According to MACE-MPA-0 (machine-learned potential), MgHg2ZnTe4 (Pmm2) has a shear modulus (Hill average) of 14.68 GPa, a Young's modulus (Hill average) of 38.86 GPa, a Poisson's ratio (Hill average) of 0.323, a longitudinal speed of sound in a polycrystal of 3.059 km/s, a transverse speed of sound in a polycrystal of 1.563 km/s and an elastic Debye temperature of 160.0 K.

At the DFT (PBEsol) level, GaNbO4 (F-43m) shows a shear modulus (Hill average) of 17.14 GPa, a Young's modulus (Hill average) of 48.39 GPa, an elastic constant C11 of 105.4 GPa, an elastic constant C12 of 84.15 GPa and an elastic constant C44 of 23.60 GPa.

According to r2SCAN meta-GGA, Ag2SrO2 (C2/c, No. 15) (remark: doubtful: the cell is unstable against strain in DFT) has a shear modulus (Hill average) of 18.04 GPa, a Young's modulus (Hill average) of 50.10 GPa, a Poisson's ratio (Hill average) of 0.389, a longitudinal speed of sound in a polycrystal of 3.849 km/s, a transverse speed of sound in a polycrystal of 1.644 km/s and an elastic Debye temperature of 216.5 K.

According to PET-MAD-S 1.6 (machine-learned potential), LaPdSn (P63/mmc, No. 194) (remark: doubtful: it relaxed to a cell whose proportions differ from the given one's by over 8%) has a shear modulus (Hill average) of 17.46 GPa, a Young's modulus (Hill average) of 48.16 GPa, a Poisson's ratio (Hill average) of 0.380, a longitudinal speed of sound in a polycrystal of 3.378 km/s, a transverse speed of sound in a polycrystal of 1.489 km/s and an elastic Debye temperature of 169.8 K.

According to EAM (force field), Ti4AuAg (P4/mmm) (remark: doubtful: it relaxed to a cell whose proportions differ from the given one's by over 8%) has a shear modulus (Hill average) of 28.41 GPa, a Young's modulus (Hill average) of 78.11 GPa, an elastic constant C11 of 161.0 GPa, an elastic constant C12 of 57.46 GPa, an elastic constant C13 of 93.33 GPa and an elastic constant C33 of 125.3 GPa.

At the DFT-LDA level, Cs2KCoH6 (Fm-3m, No. 225) shows a shear modulus (Hill average) of 14.87 GPa, a Young's modulus (Hill average) of 38.01 GPa, an elastic constant C11 of 43.42 GPa, an elastic constant C12 of 21.20 GPa and an elastic constant C44 of 18.07 GPa.

At the DFT-LDA level, CsO4Br (F-43m) shows a shear modulus (Hill average) of 12.11 GPa, a Young's modulus (Hill average) of 31.53 GPa, an elastic constant C11 of 50.63 GPa, an elastic constant C12 of 14.44 GPa and an elastic constant C44 of 9.20 GPa.

At the MACE-MPA-0 (machine-learned potential) level, Ti3Nb3Ir2 (R32, No. 155) shows a shear modulus (Hill average) of 42.75 GPa, a Young's modulus (Hill average) of 119.0 GPa, an elastic constant C11 of 235.1 GPa, an elastic constant C12 of 151.7 GPa, an elastic constant C13 of 156.8 GPa and an elastic constant C33 of 257.6 GPa.

At the DFT (PBEsol) level, Sc6InN7 (I4/mmm, No. 139) shows a shear modulus (Hill average) of 149.8 GPa, a Young's modulus (Hill average) of 362.0 GPa, an elastic constant C11 of 421.4 GPa, an elastic constant C12 of 91.71 GPa, an elastic constant C13 of 113.8 GPa and an elastic constant C33 of 380.2 GPa.

At the DFT (PBEsol) level, BaMg2As2 (Fddd, No. 70) shows a shear modulus (Hill average) of 19.54 GPa, a Young's modulus (Hill average) of 51.47 GPa, a Poisson's ratio (Hill average) of 0.317, a longitudinal speed of sound in a polycrystal of 4.200 km/s and a transverse speed of sound in a polycrystal of 2.174 km/s.

At the PET-MAD-S 1.6 (machine-learned potential) level, HgZn3Se3Te (P3m1) shows a shear modulus (Hill average) of 22.27 GPa, a Young's modulus (Hill average) of 58.53 GPa, an elastic constant C11 of 81.20 GPa, an elastic constant C12 of 38.38 GPa, an elastic constant C13 of 32.29 GPa and an elastic constant C33 of 105.1 GPa.

At the SevenNet-l3i5 (machine-learned potential) level, Ti2Cr (Cmcm, No. 63) (remark: doubtful: the cell is unstable against strain in DFT) shows a shear modulus (Hill average) of 24.93 GPa, a Young's modulus (Hill average) of 71.12 GPa, a Poisson's ratio (Hill average) of 0.426, a longitudinal speed of sound in a polycrystal of 5.955 km/s, a transverse speed of sound in a polycrystal of 2.132 km/s and an elastic Debye temperature of 293.0 K.

At the MACE-MPA-0 (machine-learned potential) level, Zr2Si3C5 (I-4m2, No. 119) shows a shear modulus (Hill average) of 39.23 GPa, a Young's modulus (Hill average) of 109.5 GPa, an elastic constant C11 of 331.0 GPa, an elastic constant C12 of 40.75 GPa, an elastic constant C13 of 146.4 GPa and an elastic constant C33 of 257.0 GPa.

According to DFT (PBEsol), tetragonal PdO (P42/mmc) has a shear modulus (Hill average) of 35.81 GPa, a Young's modulus (Hill average) of 100.9 GPa, an elastic constant C11 of 238.8 GPa, an elastic constant C12 of 109.9 GPa, an elastic constant C13 of 172.3 GPa and an elastic constant C33 of 347.3 GPa.

At the MACE-MPA-0 (machine-learned potential) level, MgLu2SiO6 (R-3, No. 148) shows a shear modulus (Hill average) of 69.67 GPa, a Young's modulus (Hill average) of 172.8 GPa, an elastic constant C11 of 271.8 GPa, an elastic constant C12 of 88.99 GPa, an elastic constant C13 of 15.62 GPa and an elastic constant C33 of 229.9 GPa.

According to SevenNet-0 (machine-learned potential), La2IrCuC (P4/mmm, No. 123) has a shear modulus (Hill average) of 13.29 GPa, a Young's modulus (Hill average) of 37.93 GPa, an elastic constant C11 of 100.5 GPa, an elastic constant C12 of 52.11 GPa, an elastic constant C13 of 68.78 GPa and an elastic constant C33 of 304.1 GPa.

According to DFT (PBEsol), TaRu3Ga2 (P4/mmm, No. 123) has a shear modulus (Hill average) of 112.2 GPa, a Young's modulus (Hill average) of 291.7 GPa, an elastic constant C11 of 407.5 GPa, an elastic constant C12 of 167.9 GPa, an elastic constant C13 of 159.7 GPa and an elastic constant C33 of 394.6 GPa.

At the DFT (PBEsol) level, Ba2SrAl2As4 (C2/m, No. 12) shows a shear modulus (Hill average) of 24.19 GPa, a Young's modulus (Hill average) of 60.80 GPa, a Poisson's ratio (Hill average) of 0.257, a longitudinal speed of sound in a polycrystal of 3.914 km/s, a transverse speed of sound in a polycrystal of 2.240 km/s and an elastic Debye temperature of 245.8 K.

According to PET-OMat-S (machine-learned potential), GaAl4As4P (I-4m2) has a shear modulus (Hill average) of 41.27 GPa, a Young's modulus (Hill average) of 103.1 GPa, an elastic constant C11 of 131.3 GPa, an elastic constant C12 of 25.08 GPa, an elastic constant C13 of 49.13 GPa and an elastic constant C33 of 105.7 GPa.

At the PET-OMat-S (machine-learned potential) level, TaCuZn2 (P4mm, No. 99) shows a shear modulus (Hill average) of 56.76 GPa, a Young's modulus (Hill average) of 147.1 GPa, an elastic constant C11 of 187.1 GPa, an elastic constant C12 of 89.40 GPa, an elastic constant C13 of 97.23 GPa and an elastic constant C33 of 145.5 GPa.

According to DFT (PBEsol), ordered Ba0.5Sr2.5NiO4 (C2, No. 5) has a shear modulus (Hill average) of 46.76 GPa, a Young's modulus (Hill average) of 119.6 GPa, a highest zone-centre vibration of the computed cell of 631.6 cm⁻¹, a largest spin moment on one atom of 1.238 μB, an energy of mixing from Ba3NiO4 and Sr3NiO4 in the R-3c structure of 9.940 meV/atom and a Poisson's ratio (Hill average) of 0.279.

At the SevenNet-l3i5 (machine-learned potential) level, SrIn2SnO6 (R3) shows a shear modulus (Hill average) of 49.06 GPa, a Young's modulus (Hill average) of 130.3 GPa, an elastic constant C11 of 216.0 GPa, an elastic constant C12 of 114.7 GPa, an elastic constant C13 of 79.96 GPa and an elastic constant C33 of 174.6 GPa.

According to MACE-MPA-0+D3(BJ) (machine-learned potential), Ba4Hf3O10 (I4/mmm, No. 139) has a shear modulus (Hill average) of 77.70 GPa, a Young's modulus (Hill average) of 197.0 GPa, an elastic constant C11 of 272.5 GPa, an elastic constant C12 of 74.68 GPa, an elastic constant C13 of 80.57 GPa and an elastic constant C33 of 254.3 GPa.

According to DFT (PBEsol), RbKCd2As2 (P-3m1) has a shear modulus (Hill average) of 17.88 GPa, a Young's modulus (Hill average) of 44.36 GPa, an elastic constant C11 of 83.58 GPa, an elastic constant C12 of 35.31 GPa, an elastic constant C13 of 9.16 GPa and an elastic constant C33 of 28.78 GPa.

According to PET-OMat-S (machine-learned potential), ordered Ba0.5Sr0.5Au2AgZn2 (C2/m, No. 12) has a shear modulus (Hill average) of 19.50 GPa, a Young's modulus (Hill average) of 52.66 GPa, a highest zone-centre vibration of the computed cell of 167.0 cm⁻¹, an energy of mixing from SrAu2AgZn2 and BaAu2AgZn2 in the P-3m1 structure of 3.822 meV/atom, a Poisson's ratio (Hill average) of 0.350 and a longitudinal speed of sound in a polycrystal of 3.009 km/s.

At the DFT (PBEsol) level, Cs2AgCl (Cmcm, No. 63) shows a shear modulus (Hill average) of 5.40 GPa, a Young's modulus (Hill average) of 13.75 GPa, a Poisson's ratio (Hill average) of 0.273, a longitudinal speed of sound in a polycrystal of 2.078 km/s, a transverse speed of sound in a polycrystal of 1.161 km/s and an elastic Debye temperature of 110.3 K.

At the PET-OMat-S (machine-learned potential) level, HfNiTi2Si4 (Pm) shows a shear modulus (Hill average) of 47.27 GPa, a Young's modulus (Hill average) of 124.7 GPa, a Poisson's ratio (Hill average) of 0.319, a longitudinal speed of sound in a polycrystal of 5.438 km/s, a transverse speed of sound in a polycrystal of 2.805 km/s and an elastic Debye temperature of 376.0 K.

When Ta0.8Hf0.2 (alloy, Im-3m) is measured, the Debye temperature is 256.2 K (calorimetric, low-temperature specific heat). According to MACE-MPA-0 (machine-learned potential), HfTa4 (C2/m, No. 12) has a shear modulus (Hill average) of 25.63 GPa, a Young's modulus (Hill average) of 73.12 GPa, a Poisson's ratio (Hill average) of 0.426, a longitudinal speed of sound in a polycrystal of 3.564 km/s, a transverse speed of sound in a polycrystal of 1.276 km/s and an elastic Debye temperature of 161.7 K.

According to SevenNet-0 (machine-learned potential), Sr2MgAl (P4mm, No. 99) has a shear modulus (Hill average) of 7.03 GPa, a Young's modulus (Hill average) of 18.30 GPa, an elastic constant C11 of 23.46 GPa, an elastic constant C12 of 13.61 GPa, an elastic constant C13 of 8.47 GPa and an elastic constant C33 of 29.67 GPa.

At the HSE06 hybrid DFT level, K2CdFCl3 (Immm, No. 71) shows a shear modulus (Hill average) of 10.88 GPa, a Young's modulus (Hill average) of 28.77 GPa, a highest zone-centre vibration of the computed cell of 388.0 cm⁻¹, a Poisson's ratio (Hill average) of 0.322, a longitudinal speed of sound in a polycrystal of 3.828 km/s and a transverse speed of sound in a polycrystal of 1.963 km/s.

At the PET-OMat-S (machine-learned potential) level, Ti6ZnAs2 (P-62m, No. 189) shows a shear modulus (Hill average) of 67.73 GPa, a Young's modulus (Hill average) of 173.0 GPa, an elastic constant C11 of 227.6 GPa, an elastic constant C12 of 94.15 GPa, an elastic constant C13 of 90.57 GPa and an elastic constant C33 of 170.8 GPa.

According to DFT (PBEsol), HfSnTe4 (I-4, No. 82) has a shear modulus (Hill average) of 6.47 GPa, a Young's modulus (Hill average) of 16.92 GPa, an elastic constant C11 of 18.76 GPa, an elastic constant C12 of 10.07 GPa, an elastic constant C13 of 13.36 GPa and an elastic constant C33 of 23.85 GPa.